First-principles data

BaSr2O3 in Immm | DFT-LDA (remark: without LO-TO splitting) | top optical phonon 357 cm-1
β-cristobalite SiO2 in I-42d, +4.5% biaxial strain in the (110) plane | MACE-MPA-0 (machine-learned potential) (remark: without LO-TO splitting) | top optical phonon 1111 cm-1; vs measured: unstrained SiO2 (P42/mnm): highest zone-centre phonon 966.2 cm⁻¹ (Raman)
BeZnSi2Sb4 in I-4 | DFT (PBEsol) (remark: without LO-TO splitting) | top optical phonon 477 cm-1
Mn2CoB2 in Cmmm | r2SCAN meta-GGA (remark: without LO-TO splitting) | top optical phonon 837 cm-1
LaLu2Cu in P4mm | r2SCAN meta-GGA (remark: without LO-TO splitting) | top optical phonon 131 cm-1
t-Se, -2.25% biaxial strain in the (10-10) plane, other dimensions held | vdW-DF2 (remark: without LO-TO splitting) | top optical phonon 196 cm-1; vs measured: unstrained Se (trigonal, P3121): highest zone-centre phonon 237 cm⁻¹ (A1 Raman)
SrIn4 in I4/mmm, on the lattice of KIn4 | HSE06 hybrid DFT (remark: without LO-TO splitting) | top optical phonon 153 cm-1
Ba3Al2Zn in P4/mmm | DFT (PBEsol) (remark: without LO-TO splitting) | top optical phonon 173 cm-1
CaWO4 in I41/a | PET-OMat-S (machine-learned potential) (remark: without LO-TO splitting) | top optical phonon 855 cm-1; vs measured: highest zone-centre phonon 911 cm⁻¹ (room-temperature Raman scattering)
RbAgC2 in P4/mmm | r²SCAN+D3(BJ) (remark: without LO-TO splitting) | top optical phonon 2017 cm-1; vs measured: highest zone-centre phonon 1961 cm⁻¹ (powder, Raman)
AlPGeS in P3m1 | HSE06+D3 (remark: without LO-TO splitting) | top optical phonon 459 cm-1
Sc3Mn2Zn in P4/mmm | DFT (PBEsol) (remark: without LO-TO splitting) | top optical phonon 241 cm-1
Tl2VF6 in Fm-3m, +0.8% uniaxial strain along [111] | MACE-MPA-0 (machine-learned potential) (remark: without LO-TO splitting) | top optical phonon 578 cm-1
ordered AlAs0.75Sb0.25 in Pmm2, at 1.5 GPa | r2SCAN meta-GGA (remark: without LO-TO splitting) | top optical phonon 388 cm-1
Pd3Si in Pm-3m, on the lattice of Ni3Si | MACE-MPA-0 (machine-learned potential) (remark: without LO-TO splitting) | top optical phonon 436 cm-1
In2Ga3As4Bi in I-4m2 | r2SCAN meta-GGA (remark: without LO-TO splitting) | top optical phonon 253 cm-1